Relaxed structures from a DFT study of Ni on Hf's site in HfSiO4 (I41/amd)

They can include metastable forms and reference structures, such as a clean host or a free molecule. Learned potentials proposed many of the starting structures, and made any amorphous part.

A periodic cell (Hf15NiO64Si16, charge -4), relaxed in HSE06 with forces of up to 0.14 eV/Å left:
96
Lattice="6.5812 -6.5812 5.9708 6.5812 6.5812 5.9708 -6.5812 -6.5812 5.9708" pbc="T T T"
O -1.211 -1.615 2.658
O 1.235 -1.617 2.685
Si -0.002 -1.642 3.73
Hf 3.296 1.655 3.729
O 3.285 -2.851 4.137
O 3.289 -0.428 4.14
O -0.011 -2.881 4.767
O -0.039 -0.425 4.798
Hf 0.001 -4.952 5.227
Si 3.257 -1.64 5.242
O -4.477 -5.014 5.626
O 4.489 -4.966 5.648
O 4.476 1.66 5.628
O -2.066 -4.93 5.667
O 2.077 -4.933 5.655
O 2.062 1.632 5.653
O 1.958 -1.648 6.211
O 4.385 -1.637 6.351
Si -3.293 -4.928 6.723
Si 3.29 -4.942 6.729
Hf -0.052 -1.658 6.707
Si 3.283 1.635 6.715
Hf 6.594 4.937 6.721
O 6.602 -3.8 7.088
O 0.016 -3.729 7.102
O 6.564 0.537 7.079
O 6.571 -6.205 7.183
O 0.006 -6.137 7.163
O 6.584 2.954 7.238
O 3.284 -6.161 7.793
O -3.28 -6.138 7.8
O -3.356 -3.711 7.784
O 3.285 -3.745 7.81
O 3.267 0.446 7.808
O 3.296 2.856 7.774
Hf -3.251 -8.218 8.222
Hf 3.293 -8.239 8.232
Si -0.007 -4.909 8.225
Si 6.579 -4.934 8.2
Hf 3.406 -1.653 8.159
Si 6.585 1.647 8.204
O 1.216 -8.263 8.572
O -1.193 -8.225 8.573
O -1.199 -1.656 8.631
O 1.233 -1.664 8.62
O 5.258 -1.661 8.865
O 7.939 -1.665 8.913
O -1.271 -4.785 9.212
O 1.23 -4.861 9.261
O 5.363 -4.93 9.293
O 7.783 -4.943 9.304
O 5.376 1.616 9.305
O 7.8 1.629 9.302
Si 0.043 -8.203 9.739
Hf 3.27 -4.946 9.714
Si 0.029 -1.664 9.704
Si 6.586 -1.654 9.721
Hf 3.296 1.634 9.702
Hf 9.887 1.652 9.716
O 3.398 -9.463 10.075
O 3.261 -7.032 10.102
O 3.254 -0.421 10.145
O 3.245 -2.9 10.173
O 9.937 -2.884 10.171
O 9.941 -0.413 10.173
O -0.157 -6.782 10.434
O -0.28 -9.598 10.529
O 0.011 -2.863 10.805
O 6.569 -2.871 10.841
O 0.018 -0.441 10.781
O 6.578 -0.435 10.84
Hf -0.002 -11.486 11.234
Si 3.155 -8.258 11.206
Hf 6.572 -4.932 11.2
Si 9.889 -1.65 11.209
Si 3.283 -1.65 11.189
Hf -0.013 -5.016 11.262
O 4.504 -4.965 11.629
O 2.091 -4.942 11.624
Ni 0.951 -8.893 11.707
O 4.502 -8.301 12.203
O 8.669 -1.652 12.267
O 2.09 -1.632 12.294
O 4.498 -1.639 12.263
O 11.089 -1.645 12.298
O 2.196 -7.879 12.484
Si 3.292 -4.943 12.706
Hf 6.577 -1.65 12.713
O 6.587 -6.159 13.101
O 6.562 -3.749 13.122
O 3.354 -6.098 13.835
O 3.29 -3.704 13.754
Hf 3.242 -8.197 14.217
Si 6.576 -4.962 14.197
O 5.35 -5.04 15.239
O 7.806 -4.945 15.247

A periodic cell (Hf15NiO64Si16, charge -3, net moment 1 μB), relaxed in HSE06 with forces of up to 0.18 eV/Å left:
96
Lattice="6.5812 -6.5812 5.9708 6.5812 6.5812 5.9708 -6.5812 -6.5812 5.9708" pbc="T T T"
O -1.212 -1.662 2.668
O 1.235 -1.656 2.671
Si 0.012 -1.658 3.728
Hf 3.292 1.658 3.725
O 3.302 -2.849 4.136
O 3.293 -0.428 4.13
O 0.009 -2.881 4.786
O 0.015 -0.435 4.789
Hf -0.004 -4.954 5.217
Si 3.294 -1.636 5.232
O 4.463 -4.974 5.601
O -4.516 -4.929 5.65
O -2.087 -4.931 5.643
O 2.064 -4.916 5.645
O 2.072 1.645 5.641
O 4.482 1.659 5.627
O 2.014 -1.648 6.23
O 4.424 -1.63 6.342
Si -3.302 -4.923 6.713
Si 3.286 -4.932 6.708
Ni 7.034 -2.12 6.674
Hf 0.027 -1.661 6.732
Si 3.288 1.648 6.714
Hf 6.597 4.908 6.694
O -0.006 -6.152 7.144
O 6.367 -3.89 7.109
O -0.006 -3.74 7.116
O 6.575 0.509 7.083
O 6.597 -6.254 7.183
O 6.578 2.919 7.198
O 3.289 -6.153 7.766
O -3.3 -6.137 7.783
O -3.299 -3.709 7.777
O 3.294 -3.739 7.797
O 3.269 0.454 7.801
O 3.301 2.863 7.788
Hf -3.276 -8.219 8.211
Hf 3.294 -8.224 8.202
Si 6.541 -5.01 8.215
Si -0.007 -4.934 8.217
Hf 3.396 -1.638 8.151
Si 6.575 1.638 8.195
O -1.21 -8.26 8.589
O 1.223 -8.251 8.589
O -1.21 -1.65 8.629
O 1.229 -1.66 8.616
O 7.86 -1.68 8.74
O 5.243 -1.642 8.867
O -1.248 -4.888 9.246
O 1.231 -4.889 9.248
O 5.359 -5.001 9.33
O 7.779 -4.935 9.271
O 5.366 1.636 9.297
O 7.787 1.636 9.292
Si 0.005 -8.231 9.697
Hf 3.27 -4.915 9.7
Si 0.016 -1.658 9.7
Si 6.584 -1.654 9.699
Hf 3.279 1.644 9.704
Hf 9.865 1.653 9.7
O 3.284 -9.424 10.131
O 3.35 -7.005 10.066
O 9.903 -2.873 10.138
O 9.887 -0.427 10.128
O 3.252 -2.875 10.152
O 3.236 -0.399 10.153
O 0.008 -6.886 10.525
O 0.02 -9.512 10.646
O 0.01 -2.871 10.782
O 6.599 -2.871 10.809
O 0.011 -0.435 10.77
O 6.62 -0.44 10.809
Hf -0.027 -11.472 11.217
Si 3.364 -8.184 11.185
Hf -0.007 -5.039 11.248
Hf 6.578 -4.938 11.197
Si 3.289 -1.637 11.183
Si 9.882 -1.648 11.186
O 2.094 -4.934 11.603
O 4.508 -4.942 11.633
O 4.609 -8.245 12.218
O 2.249 -8 12.298
O 8.672 -1.65 12.261
O 2.095 -1.644 12.283
O 4.508 -1.633 12.255
O 11.086 -1.641 12.273
Si 3.288 -4.929 12.691
Hf 6.591 -1.655 12.684
O 6.583 -6.151 13.097
O 6.579 -3.737 13.11
O 3.331 -6.107 13.8
O 3.276 -3.706 13.752
Hf 3.245 -8.199 14.154
Si 6.583 -4.947 14.185
O 5.361 -4.953 15.242
O 7.809 -4.959 15.232

A periodic cell (Hf15NiO64Si16), relaxed in HSE06:
96
Lattice="6.5812 -6.5812 5.9708 6.5812 6.5812 5.9708 -6.5812 -6.5812 5.9708" pbc="T T T"
O -1.211 -1.649 2.64
O 1.211 -1.649 2.639
Si 0 -1.649 3.713
Hf 3.297 1.638 3.737
O 3.348 -2.858 4.163
O 3.349 -0.441 4.163
O -0.001 -2.854 4.798
O -0.001 -0.444 4.799
Hf 0.001 -4.921 5.239
Si 3.412 -1.649 5.253
O -4.504 -4.943 5.637
O -2.081 -4.935 5.649
O 2.082 -4.936 5.65
O 4.505 -4.942 5.637
O 2.082 1.637 5.65
O 4.505 1.644 5.637
O 2.142 -1.649 6.296
O 4.594 -1.649 6.382
Si -3.3 -4.939 6.72
Si 3.301 -4.94 6.721
Hf 0 -1.649 6.689
Si 3.301 1.641 6.721
Hf 6.581 4.933 6.702
O 0 -6.13 7.146
O 6.581 -6.036 7.132
O 0 -3.708 7.111
O 6.582 2.739 7.133
O 6.583 -3.55 7.192
Ni 6.586 -1.649 7.239
O 6.583 0.252 7.192
O -3.3 -6.151 7.802
O 3.301 -6.151 7.802
O -3.304 -3.727 7.795
O 3.304 -3.727 7.795
O 3.304 0.429 7.795
O 3.302 2.853 7.802
Hf -3.271 -8.231 8.221
Hf 3.27 -8.23 8.22
Si 0 -4.908 8.208
Si 6.582 -4.84 8.226
Hf 3.258 -1.649 8.187
Si 6.582 1.543 8.226
O -1.209 -8.231 8.602
O 1.208 -8.231 8.602
O -1.204 -1.65 8.613
O 1.205 -1.65 8.613
O 5.419 -1.648 8.647
O 7.746 -1.648 8.65
O -1.224 -4.862 9.263
O 1.224 -4.862 9.263
O 5.371 -4.895 9.305
O 7.792 -4.896 9.305
O 5.371 1.596 9.305
O 7.792 1.597 9.305
Si 0 -8.23 9.719
Hf 3.284 -4.943 9.707
Si 0.001 -1.649 9.712
Hf 3.283 1.645 9.707
Hf 9.879 1.645 9.708
Si 6.581 -1.649 9.811
O 3.232 -9.438 10.135
O 3.231 -7.022 10.135
O 3.323 -2.852 10.107
O 9.841 -2.852 10.108
O 3.323 -0.446 10.107
O 9.841 -0.446 10.108
O 0 -9.545 10.604
O 0 -6.914 10.601
O 0 -2.857 10.795
O 6.581 -2.87 10.822
O 0 -0.441 10.794
O 6.581 -0.428 10.822
Hf 0 -11.457 11.161
Si 3.167 -8.23 11.225
Hf 0.001 -5.004 11.161
Hf 6.582 -4.958 11.21
Si 3.296 -1.649 11.197
Si 9.867 -1.649 11.197
O 2.077 -4.937 11.607
O 4.5 -4.945 11.62
O 4.436 -8.23 12.268
O 2.078 -1.649 12.264
O 4.506 -1.649 12.274
O 8.656 -1.649 12.273
O 11.085 -1.649 12.264
O 1.984 -8.23 12.354
Si 3.281 -4.94 12.691
Hf 6.581 -1.65 12.76
O 6.581 -6.172 13.083
O 6.581 -3.75 13.115
O 3.277 -6.153 13.766
O 3.28 -3.729 13.773
Hf 3.325 -8.23 14.16
Si 6.581 -4.971 14.178
O 5.357 -5.015 15.234
O 7.805 -5.015 15.234

A periodic cell (Hf15NiO64Si16, charge -1, net moment 3 μB), relaxed in HSE06 with forces of up to 0.13 eV/Å left:
96
Lattice="6.5812 -6.5812 5.9708 6.5812 6.5812 5.9708 -6.5812 -6.5812 5.9708" pbc="T T T"
O -1.212 -1.668 2.675
O 1.213 -1.668 2.675
Si 0 -1.662 3.749
Hf 3.288 1.653 3.732
O 3.335 -0.432 4.136
O 3.337 -2.856 4.152
O 0 -2.874 4.819
O 0 -0.452 4.83
Hf 0.001 -4.964 5.217
Si 3.384 -1.637 5.229
O -4.495 -4.943 5.642
O -2.077 -4.929 5.641
O 2.077 -4.929 5.641
O 4.496 -4.943 5.643
O 2.081 1.637 5.646
O 4.503 1.639 5.641
O 2.162 -1.645 6.299
O 4.634 -1.6 6.285
Ni 6.582 -1.518 6.273
Si -3.29 -4.931 6.72
Si 3.29 -4.931 6.72
Hf 0.001 -1.647 6.731
Si 3.295 1.64 6.721
Hf 6.582 4.916 6.733
O 0 -6.149 7.147
O 6.582 -3.758 7.093
O 0 -3.721 7.12
O 6.581 0.343 7.062
O 6.581 2.787 7.142
O 6.581 -6.181 7.159
O -3.286 -6.149 7.791
O 3.287 -6.149 7.791
O -3.302 -3.723 7.797
O 3.303 -3.724 7.797
O 3.284 0.439 7.805
O 3.302 2.856 7.795
Hf -3.296 -8.23 8.21
Hf 3.296 -8.229 8.209
Si 0 -4.921 8.207
Si 6.582 -4.916 8.198
Hf 3.364 -1.644 8.229
Si 6.582 1.525 8.183
O -1.216 -8.256 8.582
O 1.216 -8.256 8.583
O -1.211 -1.644 8.614
O 1.211 -1.644 8.614
O 5.271 -1.645 8.809
O 7.892 -1.646 8.81
O -1.218 -4.897 9.272
O 1.218 -4.897 9.272
O 5.372 -4.943 9.296
O 7.79 -4.943 9.296
O 5.372 1.581 9.275
O 7.791 1.581 9.275
Si 0 -8.196 9.632
Hf 3.292 -4.928 9.703
Si 6.581 -1.659 9.699
Si 0 -1.631 9.697
Hf 3.285 1.639 9.706
Hf 9.877 1.639 9.706
O 3.245 -9.437 10.123
O 3.248 -7.014 10.107
O 3.232 -2.87 10.144
O 9.932 -2.871 10.144
O 3.224 -0.421 10.145
O 9.94 -0.422 10.145
O 0 -6.928 10.614
O 0 -9.351 10.8
O 6.581 -2.871 10.809
O 0 -2.842 10.79
O 0 -0.425 10.79
O 6.581 -0.448 10.817
Si 3.198 -8.218 11.201
Hf 0.001 -4.925 11.19
Hf 6.582 -4.933 11.197
Si 3.266 -1.647 11.199
Si 9.897 -1.647 11.199
Hf 0 -11.496 11.259
O 2.079 -4.942 11.612
O 4.501 -4.945 11.616
O 1.948 -8.181 12.256
O 4.42 -8.227 12.271
O 2.068 -1.653 12.296
O 11.096 -1.654 12.295
O 4.486 -1.646 12.264
O 8.677 -1.646 12.264
Hf 6.582 -1.657 12.649
Si 3.287 -4.941 12.691
O 6.582 -6.15 13.122
O 6.582 -3.732 13.102
O 3.298 -6.143 13.776
O 3.28 -3.725 13.765
Hf 3.217 -8.224 14.201
Si 6.582 -4.929 14.194
O 5.374 -4.898 15.274
O 7.789 -4.898 15.274

A periodic cell (Hf15NiO64Si16, charge -1, net moment 3 μB), relaxed in DD-RSH-CAM with forces of up to 0.16 eV/Å left:
96
Lattice="6.5812 -6.5812 5.9708 6.5812 6.5812 5.9708 -6.5812 -6.5812 5.9708" pbc="T T T"
O -1.233 -1.635 2.627
O 1.182 -1.635 2.626
Si -0.025 -1.641 3.696
Hf 3.277 1.66 3.701
O 3.292 -2.84 4.128
O 3.302 -0.433 4.12
O -0.025 -2.848 4.766
O -0.025 -0.442 4.781
Hf -0.024 -4.936 5.181
Si 3.339 -1.633 5.212
O -4.516 -4.934 5.607
O -2.11 -4.928 5.608
O 2.06 -4.927 5.609
O 4.466 -4.935 5.608
O 2.057 1.651 5.616
O 4.46 1.667 5.602
O 2.097 -1.634 6.26
O 4.524 -1.625 6.307
Si -3.316 -4.928 6.685
Si 3.266 -4.928 6.685
Hf -0.024 -1.64 6.687
Si 3.267 1.658 6.685
Hf 6.555 4.935 6.672
Ni 6.556 -1.748 6.869
O -0.025 -6.128 7.114
O 6.557 -6.119 7.106
O -0.026 -3.72 7.074
O 6.556 -3.706 7.107
O 6.556 0.385 7.067
O 6.556 2.83 7.117
O -3.311 -6.134 7.76
O 3.26 -6.134 7.76
O -3.325 -3.725 7.756
O 3.276 -3.724 7.756
O 3.257 0.459 7.765
O 3.273 2.862 7.762
Si 6.556 1.581 8.15
Hf -3.303 -8.219 8.187
Hf 3.252 -8.219 8.184
Si -0.025 -4.906 8.175
Si 6.556 -4.911 8.18
Hf 3.292 -1.635 8.156
O -1.226 -8.261 8.582
O 1.176 -8.262 8.582
O 5.352 -1.667 8.618
O 7.759 -1.668 8.617
O -1.23 -1.637 8.586
O 1.179 -1.638 8.586
O -1.247 -4.856 9.222
O 1.197 -4.855 9.222
O 5.355 1.618 9.247
O 7.757 1.618 9.247
O 5.352 -4.93 9.26
O 7.761 -4.929 9.26
Si -0.025 -8.194 9.687
Hf 3.254 -4.921 9.67
Si 6.556 -1.651 9.683
Si -0.025 -1.628 9.67
Hf 3.266 1.655 9.669
Hf 9.845 1.655 9.67
O 3.241 -9.42 10.098
O 3.229 -7.015 10.09
O 3.276 -2.839 10.089
O 9.837 -2.839 10.089
O 3.272 -0.429 10.088
O 9.84 -0.429 10.088
O -0.024 -6.865 10.531
O -0.025 -0.415 10.741
O -0.026 -9.38 10.776
O 6.556 -2.852 10.763
O -0.025 -2.827 10.757
O 6.556 -0.442 10.757
Hf -0.025 -11.451 11.179
Si 3.193 -8.214 11.183
Hf -0.025 -4.976 11.168
Hf 6.557 -4.931 11.167
Si 3.265 -1.634 11.162
Si 9.847 -1.634 11.161
O 2.071 -4.913 11.572
O 4.474 -4.93 11.587
O 4.434 -8.214 12.232
O 2.063 -1.634 12.239
O 4.47 -1.634 12.238
O 8.642 -1.634 12.237
O 11.05 -1.633 12.238
O 2.008 -8.207 12.278
Si 3.264 -4.924 12.655
Hf 6.557 -1.646 12.675
O 6.556 -6.137 13.081
O 6.555 -3.736 13.067
O 3.274 -6.122 13.735
O 3.259 -3.719 13.733
Hf 3.238 -8.216 14.128
Si 6.556 -4.928 14.153
O 5.351 -4.91 15.226
O 7.761 -4.909 15.226

A periodic cell (Hf15NiO64Si16, charge -2, net moment 2 μB), relaxed in DD-RSH-CAM:
96
Lattice="6.5812 -6.5812 5.9708 6.5812 6.5812 5.9708 -6.5812 -6.5812 5.9708" pbc="T T T"
O -1.209 -1.651 2.669
O 1.21 -1.651 2.67
Si 0 -1.65 3.738
Hf 3.294 1.65 3.732
O 3.302 -2.849 4.147
O 3.297 -0.443 4.143
O 0.001 -2.86 4.803
O 0 -0.439 4.804
Hf -0.001 -4.948 5.222
Si 3.307 -1.644 5.238
O -4.486 -4.941 5.639
O -2.082 -4.933 5.648
O 2.082 -4.934 5.648
O 4.486 -4.941 5.639
O 2.084 1.641 5.648
O 4.488 1.644 5.639
O 2.068 -1.648 6.277
O 4.482 -1.634 6.322
Ni 6.581 -1.584 6.416
Si -3.291 -4.936 6.719
Si 3.291 -4.936 6.719
Hf -0.001 -1.648 6.732
Si 3.292 1.643 6.719
Hf 6.582 4.933 6.713
O 0.001 -6.138 7.145
O 6.582 -3.776 7.097
O 0.001 -3.734 7.131
O 6.582 0.466 7.096
O 6.581 -6.179 7.164
O 6.581 2.868 7.156
O -3.292 -6.146 7.788
O 3.293 -6.145 7.788
O -3.288 -3.741 7.8
O 3.288 -3.741 7.799
O 3.284 0.45 7.801
O 3.295 2.854 7.787
Hf -3.29 -8.228 8.21
Hf 3.29 -8.228 8.212
Si 0 -4.93 8.216
Si 6.582 -4.926 8.196
Hf 3.367 -1.645 8.195
Si 6.582 1.621 8.194
O -1.209 -8.23 8.583
O 1.209 -8.23 8.583
O -1.207 -1.646 8.623
O 1.208 -1.646 8.623
O 5.283 -1.647 8.811
O 7.882 -1.647 8.813
O -1.214 -4.919 9.275
O 1.215 -4.919 9.275
O 5.379 -4.934 9.291
O 7.784 -4.934 9.291
O 5.378 1.634 9.287
O 7.785 1.634 9.288
Si 0 -8.231 9.662
Hf 3.288 -4.931 9.705
Si 0 -1.643 9.701
Si 6.582 -1.648 9.712
Hf 3.286 1.638 9.706
Hf 9.878 1.639 9.704
O 3.279 -9.431 10.118
O 3.284 -7.024 10.114
O 3.248 -2.869 10.143
O 9.916 -2.868 10.144
O 3.248 -0.425 10.143
O 9.916 -0.425 10.143
O 0 -9.477 10.66
O 0 -6.976 10.652
O 0 -2.852 10.782
O 6.581 -2.856 10.819
O 0 -0.439 10.784
O 6.581 -0.441 10.82
Hf 0.001 -11.467 11.231
Si 3.275 -8.226 11.209
Hf 0.001 -4.976 11.22
Hf 6.581 -4.93 11.194
Si 3.276 -1.647 11.19
Si 9.887 -1.646 11.191
O 2.094 -4.937 11.61
O 4.498 -4.94 11.62
O 4.514 -8.229 12.247
O 2.099 -8.215 12.292
O 2.084 -1.647 12.284
O 4.485 -1.646 12.259
O 8.678 -1.646 12.259
O 11.079 -1.647 12.285
Si 3.29 -4.938 12.69
Hf 6.581 -1.647 12.67
O 6.582 -6.14 13.103
O 6.582 -3.738 13.114
O 3.297 -6.132 13.772
O 3.286 -3.727 13.758
Hf 3.216 -8.227 14.164
Si 6.582 -4.943 14.189
O 5.366 -4.95 15.245
O 7.797 -4.95 15.245

A periodic cell (Hf15NiO64Si16, charge -4), relaxed in DD-RSH-CAM with forces of up to 0.17 eV/Å left:
96
Lattice="6.5812 -6.5812 5.9708 6.5812 6.5812 5.9708 -6.5812 -6.5812 5.9708" pbc="T T T"
O -1.194 -1.609 2.64
O 1.222 -1.624 2.689
Si -0.012 -1.645 3.727
Hf 3.293 1.659 3.723
O 3.274 -2.842 4.133
O 3.279 -0.437 4.125
O -0.025 -2.878 4.76
O -0.059 -0.435 4.79
Hf -0.006 -4.955 5.229
Si 3.214 -1.637 5.232
O -4.48 -4.964 5.62
O 4.48 -4.953 5.649
O 2.067 1.611 5.647
O 4.469 1.644 5.62
O -2.079 -4.929 5.665
O 2.081 -4.934 5.658
O 1.917 -1.639 6.181
O 4.324 -1.65 6.346
Si -3.3 -4.914 6.717
Si 3.286 -4.94 6.73
Hf -0.087 -1.667 6.697
Si 3.283 1.622 6.705
Hf 6.589 4.927 6.714
O 6.593 -3.84 7.075
O 0.009 -3.744 7.107
O 6.56 0.567 7.08
O 6.581 -6.211 7.174
O -0.005 -6.14 7.164
O 6.582 2.953 7.237
O 3.291 2.842 7.75
O 3.291 -6.154 7.786
O -3.296 -6.126 7.782
O 3.276 -3.754 7.813
O -3.349 -3.717 7.794
O 3.278 0.447 7.801
Hf -3.272 -8.214 8.211
Hf 3.306 -8.244 8.231
Si 6.577 -4.952 8.197
Si -0.009 -4.919 8.221
Hf 3.405 -1.655 8.172
Si 6.587 1.661 8.207
O -1.196 -8.267 8.573
O 1.208 -8.251 8.568
O -1.19 -1.662 8.634
O 1.23 -1.668 8.626
O 5.264 -1.662 8.873
O 7.936 -1.678 8.94
O -1.258 -4.824 9.217
O 1.216 -4.889 9.262
O 5.37 -4.94 9.287
O 7.771 -4.949 9.299
O 5.389 1.614 9.305
O 7.794 1.635 9.3
Si 0.027 -8.212 9.694
Hf 3.268 -4.958 9.716
Si 0.033 -1.674 9.699
Si 6.584 -1.659 9.73
Hf 3.299 1.649 9.689
Hf 9.888 1.66 9.72
O 3.445 -9.454 10.021
O 3.273 -7.041 10.097
O 3.248 -2.891 10.176
O 9.939 -2.882 10.182
O 3.256 -0.424 10.154
O 9.945 -0.42 10.179
O -0.138 -6.84 10.46
O -0.1 -9.558 10.582
O 0.011 -2.866 10.797
O 6.557 -2.87 10.846
O 0.008 -0.454 10.772
O 6.574 -0.445 10.842
Hf -0.01 -11.513 11.232
Si 3.1 -8.275 11.203
Hf 6.568 -4.939 11.2
Si 9.888 -1.653 11.211
Si 3.281 -1.648 11.189
Hf -0.012 -5.033 11.255
O 4.496 -4.953 11.629
O 2.1 -4.944 11.632
Ni 1.032 -8.775 11.82
O 4.479 -8.339 12.197
O 8.671 -1.653 12.26
O 2.09 -1.632 12.286
O 4.486 -1.637 12.265
O 11.084 -1.647 12.293
O 2.242 -7.736 12.554
Si 3.298 -4.938 12.71
Hf 6.579 -1.658 12.699
O 6.551 -6.157 13.105
O 6.581 -3.761 13.121
O 3.279 -3.698 13.746
O 3.41 -6.056 13.867
Hf 3.249 -8.178 14.226
Si 6.581 -4.964 14.194
O 7.806 -4.975 15.233
O 5.379 -4.973 15.265

A periodic cell (Hf15NiO64Si16, charge -4), relaxed in DD-RSH-CAM with forces of up to 0.16 eV/Å left:
96
Lattice="6.5812 -6.5812 5.9708 6.5812 6.5812 5.9708 -6.5812 -6.5812 5.9708" pbc="T T T"
O -1.199 -1.617 2.645
O 1.217 -1.62 2.684
Si -0.013 -1.646 3.728
Hf 3.294 1.663 3.723
O 3.273 -2.839 4.131
O 3.278 -0.431 4.128
O -0.01 -2.879 4.761
O -0.05 -0.436 4.791
Hf -0.004 -4.952 5.222
Si 3.228 -1.635 5.228
O -4.48 -4.974 5.617
O 2.067 1.618 5.648
O 4.472 1.641 5.622
O 4.479 -4.956 5.651
O -2.077 -4.925 5.666
O 2.079 -4.933 5.66
O 1.939 -1.639 6.192
O 4.338 -1.647 6.342
Si -3.301 -4.906 6.714
Si 3.284 -4.943 6.731
Hf -0.064 -1.668 6.705
Si 3.285 1.626 6.705
Hf 6.581 4.928 6.713
O 6.59 -3.838 7.079
O 0.013 -3.748 7.113
O 6.559 0.563 7.087
O 6.576 -6.21 7.176
O 0.001 -6.142 7.157
O 6.586 2.949 7.233
O 3.283 -6.156 7.789
O -3.299 -6.118 7.782
O 3.277 -3.755 7.811
O -3.344 -3.709 7.793
O 3.278 0.448 7.799
O 3.29 2.844 7.753
Hf -3.286 -8.207 8.207
Hf 3.297 -8.244 8.241
Si 6.576 -4.954 8.198
Si -0.004 -4.928 8.222
Hf 3.411 -1.654 8.17
Si 6.588 1.663 8.209
O 1.192 -8.268 8.575
O -1.214 -8.232 8.559
O -1.187 -1.659 8.633
O 1.228 -1.668 8.622
O 5.269 -1.666 8.867
O 7.936 -1.675 8.918
O -1.251 -4.852 9.225
O 1.217 -4.902 9.266
O 5.368 -4.94 9.287
O 7.774 -4.949 9.296
O 5.388 1.619 9.304
O 7.798 1.634 9.298
Si -0.011 -8.229 9.683
Hf 3.272 -4.957 9.719
Si 0.031 -1.673 9.701
Si 6.59 -1.659 9.722
Hf 3.301 1.65 9.691
Hf 9.891 1.665 9.724
O 3.435 -9.453 10.031
O 3.29 -7.042 10.101
O 3.256 -0.422 10.145
O 3.244 -2.891 10.172
O 9.938 -2.885 10.19
O 9.939 -0.421 10.18
O -0.191 -9.576 10.537
O -0.1 -6.878 10.499
O 0.009 -2.869 10.794
O 6.567 -2.869 10.839
O 0.009 -0.456 10.773
O 6.579 -0.445 10.834
Hf -0.012 -11.501 11.221
Si 3.138 -8.265 11.221
Hf 6.568 -4.94 11.193
Si 9.884 -1.653 11.214
Si 3.278 -1.645 11.181
Hf -0.008 -5.047 11.256
O 4.497 -4.953 11.63
O 2.099 -4.94 11.634
Ni 0.956 -8.818 11.899
O 4.505 -8.343 12.192
O 8.668 -1.651 12.266
O 2.089 -1.625 12.282
O 4.482 -1.633 12.254
O 11.078 -1.644 12.298
O 2.29 -7.69 12.534
Si 3.298 -4.933 12.712
Hf 6.575 -1.655 12.687
O 6.565 -6.155 13.102
O 6.566 -3.76 13.12
O 3.277 -3.687 13.741
O 3.422 -6.04 13.877
Hf 3.254 -8.164 14.22
Si 6.578 -4.964 14.194
O 7.806 -4.965 15.231
O 5.374 -5 15.257

A periodic cell (Hf15NiO64Si16, charge -3, net moment 1 μB), relaxed in DD-RSH-CAM with forces of up to 0.16 eV/Å left:
96
Lattice="6.5812 -6.5812 5.9708 6.5812 6.5812 5.9708 -6.5812 -6.5812 5.9708" pbc="T T T"
O -1.209 -1.651 2.672
O 1.222 -1.649 2.674
Si 0.005 -1.651 3.731
Hf 3.304 1.648 3.729
O 3.305 -2.855 4.139
O 3.308 -0.448 4.137
O 0.004 -2.866 4.788
O 0 -0.435 4.786
Hf 0.004 -4.948 5.219
Si 3.293 -1.65 5.234
O -4.476 -4.946 5.628
O -2.077 -4.936 5.649
O 2.09 -4.937 5.645
O 4.49 -4.942 5.631
O 2.087 1.633 5.647
O 4.489 1.645 5.629
O 2.027 -1.648 6.239
O 4.419 -1.649 6.351
Si -3.289 -4.938 6.714
Si 3.3 -4.939 6.714
Hf 0.007 -1.651 6.723
Ni 6.605 -1.648 6.704
Si 3.299 1.637 6.713
Hf 6.587 4.929 6.705
O 0.007 -6.139 7.147
O 6.6 -3.819 7.082
O 0.011 -3.741 7.112
O 6.586 0.517 7.08
O 6.578 -6.214 7.182
O 6.586 2.909 7.184
O -3.29 -6.149 7.779
O 3.302 -6.149 7.781
O -3.285 -3.749 7.799
O 3.29 -3.749 7.796
O 3.29 0.448 7.798
O 3.301 2.849 7.779
Hf -3.279 -8.233 8.206
Hf 3.29 -8.234 8.208
Si 0.006 -4.927 8.212
Si 6.586 -4.949 8.19
Hf 3.371 -1.65 8.181
Si 6.587 1.646 8.193
O -1.203 -8.236 8.562
O 1.219 -8.241 8.572
O -1.204 -1.655 8.622
O 1.211 -1.649 8.617
O 5.255 -1.653 8.88
O 7.909 -1.645 8.863
O -1.223 -4.881 9.247
O 1.23 -4.886 9.252
O 5.382 -4.931 9.286
O 7.787 -4.947 9.289
O 5.383 1.634 9.29
O 7.791 1.635 9.29
Si 0.005 -8.231 9.673
Hf 3.285 -4.932 9.7
Si 0.005 -1.651 9.7
Si 6.586 -1.651 9.724
Hf 3.287 1.632 9.699
Hf 9.886 1.632 9.698
O 3.299 -9.435 10.109
O 3.288 -7.028 10.11
O 3.237 -2.878 10.148
O 9.923 -2.876 10.146
O 3.241 -0.423 10.148
O 9.93 -0.423 10.149
O -0.008 -9.554 10.535
O 0.002 -6.898 10.517
O 0.009 -2.858 10.781
O 6.593 -2.865 10.827
O 0.007 -0.443 10.778
O 6.587 -0.44 10.83
Hf 0.007 -11.442 11.22
Si 3.303 -8.232 11.205
Hf 0.007 -5.02 11.219
Hf 6.586 -4.936 11.189
Si 3.28 -1.651 11.184
Si 9.892 -1.651 11.185
O 4.504 -4.952 11.619
O 2.102 -4.938 11.602
O 4.564 -8.227 12.216
O 4.494 -1.653 12.247
O 2.173 -8.242 12.315
O 11.081 -1.654 12.281
O 2.095 -1.648 12.286
O 8.684 -1.648 12.256
Si 3.292 -4.946 12.684
Hf 6.588 -1.654 12.682
O 6.593 -6.145 13.089
O 6.585 -3.75 13.113
O 3.295 -6.137 13.767
O 3.291 -3.734 13.75
Hf 3.215 -8.234 14.152
Si 6.586 -4.956 14.184
O 5.357 -4.996 15.218
O 7.81 -4.983 15.226
